First-principles data

Within rSCAN, AlN (space group F-43m) is found to have a calculated minimum direct energy gap of 4.931 eV. When AlN (F-43m) is measured, the smallest direct gap is 5.93 eV (film, spectroscopic ellipsometry).
Within optB88-vdW, NbCuZn2 (space group Cmmm) is found to have a V/N of 14.3 A^3/atom.
ZrNbC (space group R3m) was studied in PET-OMAD-S (machine-learned potential), where its elastic modulus C11 equals 261.1 GPa, its elastic modulus C12 equals 103.0 GPa, its elastic modulus C13 equals 96.87 GPa, its elastic modulus C33 equals 243.3 GPa and its elastic modulus C44 equals 6.94 GPa.
RbGaSbH (space group P3m1) was studied in SevenNet-l3i5+D3(BJ) (machine-learned potential), where its V/N equals 25.9 A^3/atom.